First-principles data

CrB-type zirconium monosilicide; DFT-LDA; cell volume per atom: 16.9 A^3/atom; vs measured: volume 17.49 Å³/atom (diffraction)
Hf2ZrC2N (P-3m1), on the lattice of Hf2TaC2N; GGA-PBEsol; average nearest-neighbor distance: 2.236 Å; mean bond length between the Zr site and its 6 nearest neighbours: 2.294 Å
CaIrO3 (Cmcm), at 8 GPa; r²SCAN (remark: doubtful); magnetization M: 0.20 Bohr magnetons per atom; vs measured: CaIrO3 (Cmcm) at ambient pressure: saturation moment per atom 0.008 μB (polycrystal, 5 K, SQUID magnetometry)
AlTaCSi (R3m); r²SCAN; mass density: 7.833 g/cc; average nearest-neighbor distance: 2.244 Å; a: 3.038 Å; c: 19.73 Å; mean bond length between the Al site and its 3 nearest neighbours: 2.027 Å
Al3V3N8 (Pm, #6); SevenNet-l3i5 (machine-learned potential); cell volume per atom: 12.1 A^3/atom
MnP-type nickel monosilicide (Pnma, #62), (010) biaxial strain, ε = -0.8%; GGA-PBE; near-Fermi-level density of states (DOS, window half-width ≈ 0.2 eV): 0.246 states/eV per atom
AgNbO2S (Ima2, #46); GGA-PBE; cell volume per atom: 16.5 A^3/atom
CdHgSSe (R3m, #160), under uniaxial strain of -0.5% in the [0001] direction; GGA-PBEsol; calculated electronic band gap: 0.00 eV